AlCo<sub>2</sub>Fe in P4/mmm, no. 123 | DFT (r2SCAN) (remark: doubtful: it includes the strain energy of another functional's geometry) | ΔH<sub>f</sub> -0.38 eV atom⁻¹; vs experiment: AlCo2Fe (alloy, Pm-3m): formation enthalpy -0.2332 eV/atom (298 K, high-temperature direct synthesis calorimetry)
Hf<sub>3</sub>N<sub>4</sub>Ti<sub>3</sub> in R32, no. 155, at p = 4 GPa | DFT (PBEsol) | average volume per atom 12.1 Å³ per atom
beta-Br<sub>8</sub>Nb<sub>3</sub>, biaxially strained by -1% in the (0001) plane | PBE+D3(BJ) | average volume per atom 24.8 Å³ per atom; vs experiment: unstrained Br8Nb3 (R-3m): volume 25.64 Å³/atom (diffraction)
Ge<sub>2</sub>Pb<sub>2</sub>Y in P-3m1, no. 164 | PET-MAD-S 1.6 (machine-learned potential) | ΔH<sub>f</sub> -0.32 eV atom⁻¹